DFT-HSE06 predicts that the (11-20) facet of LaIrNi2 in R3m (slab thickness = 8.4 Å) has a density of states within about 0.2 eV of the Fermi level of 0.480 states/eV per atom.

DFT-r2SCAN gives a neutral Li interstitial defect in ZrSiC2 in P3m1 (vs. pure elements, 36 atoms/cell) a defect formation energy of 0.72 eV.

rVV10 predicts that Mn2Ga2Se5 in P-3m1 (remark: not the ground state; doubtful) has a spin polarisation near the Fermi level of -0.22 %.

DFT-r2SCAN predicts that the (001) facet of ZrGe in Pnma (slab thickness = 13.4 Å) has a density of states within about 0.2 eV of the Fermi level of 0.477 states/eV per atom.

PET-OMat-S (machine-learned potential) gives La6CuAuAl6Si4 in P-62m a shear modulus (Hill average) of 37.07 GPa, a Young's modulus (Hill average) of 94.93 GPa, an elastic constant C11 of 99.19 GPa, an elastic constant C12 of 51.44 GPa, an elastic constant C13 of 54.76 GPa and an elastic constant C33 of 135.3 GPa.

DFT-HSE06 predicts that alpha-cristobalite GeO2 in P41212 has a calculated widest gap near the Fermi level of 5.332 eV and a calculated gap between filled and empty levels of 5.332 eV. In the lab, GeO2 (rutile, P42/mnm) shows a band gap of 4.68 eV (10 K, optical absorption).

DSH gives Zr substituting for Sc (site 1 of 3) in Sc2S3 in R-3 (1 in 12) a calculated widest gap near the Fermi level of 1.495 eV, a calculated gap between filled and empty levels of 0.936 eV, a net spin moment of the cell of 1 μB and a largest spin moment on one atom of 0.431 μB. In experiments on undoped Sc2S3 (Fddd), the band gap is 2.8 eV.

DFT-r2SCAN predicts that a substitutional Zn impurity at the Ge site in cristobalite-like GeSe2 in I-42d (6.25% Zn substitution) (remark: doubtful: the moment doesn't fit the electron count, so bands are partly filled on this k-mesh) has a net spin moment of the cell of 1.748 μB and a largest spin moment on one atom of 0.154 μB.

DFT-HSE06 predicts that NbRu6Al5 in Immm (remark: doubtful: it includes the strain energy of another functional's geometry) has an energy of formation of -0.87 eV per atom.

r²SCAN+D3(BJ) gives a two-dimensional (2D) nanosheet of ScTeI in P3m1 (2-layer-thick film) a cleavage energy of 0.31 J/m².

PET-OMat-S (machine-learned potential) gives a neutral Mg-on-Si antisite in Mg2Rh2Si in P4/mbm (40-atom cell, from the pure elements) a defect formation energy of 1.22 eV.

mBEEF predicts that Zr2Ag3PdSn2 in Pn-3m has a calculated band gap of 0.00 eV.